Calculated properties

| Compound | Symmetry | System | Method | Remark | Atomic volume [A^3/atom] | measured |
|---|---|---|---|---|---|---|
| SrRuO3 (monostrontium ruthenate) | I4/mcm, tetragonal | +1.5% isotropic strain within the (110) plane | GGA-PBEsol | - | 12.2 | unstrained SrRuO3 (Pnma): volume 12.08 Å³/atom (diffraction) |
| NiPdCoFe3 | Amm2, orthorhombic | - | GGA-PBEsol | - | 11.6 | - |
| ordered Hf0.5Ti0.5S2 | P-4m2, tetragonal | pressure: 12 GPa | GGA-PBE | - | 17.6 | - |
| SnGe3Te4 | C2/m | - | PET-MAD-S 1.6 (machine-learned potential) | - | 28.1 | - |
| Mo3TaS8 | Imm2, orthorhombic | +1.5% isotropic strain within the (010) plane | GFN1-xTB (tight binding) | doubtful: it relaxed to a cell whose proportions differ from the given one's by over 8% | 17.9 | - |
| α-NaOH | Cmcm | - | PBE+D3(BJ)-ATM | - | 10.4 | NaOH (P21/m): volume 10.98 Å³/atom (diffraction) |
| NiCoGeSi | Pmmm, orthorhombic | pressure: 3 GPa | MACE-MPA-0 (machine-learned potential) | - | 11.5 | - |
| RuSi | P63/mmc | - | GGA-PBE | - | 14.3 | - |